First-principles data

Formula  Space group  Case  measured  Theory  Remark  Highest Γ-point phonon frequency [1/cm]
tetragonal CsHgF  P4/nmm  -  -  DFT-PBEsol  without LO-TO splitting  141
monoclinic YScC  P2/m  -  -  PET-OMat-S (machine-learned potential)  without LO-TO splitting  507
2H-WSe2  -  +6.75% shear, axes [1-100] and [11-20]  unstrained WSe2 (P63/mmc): highest zone-centre phonon = 310 cm⁻¹ (resonant Raman scattering)  HSE06+D3  without LO-TO splitting  323
Nb3Ru  Fm-3m  at 15 GPa  -  AM05  without LO-TO splitting  262
MgCa2F6  P-31m  +3% uniaxial strain along [0001]  -  DFT-PBEsol  without LO-TO splitting  422
trigonal ordered Mg0.5Hg0.5Te  P3m1  -  -  PET-MAD-S 1.6 (machine-learned potential)  without LO-TO splitting  275
In2Al2N3As  Cm  on the lattice of In2Al2N3P  -  DFT-PBEsol  without LO-TO splitting  683
cubic NbFe5  F-43m  under an applied pressure of 6 GPa  -  DFT-r2SCAN  without LO-TO splitting  462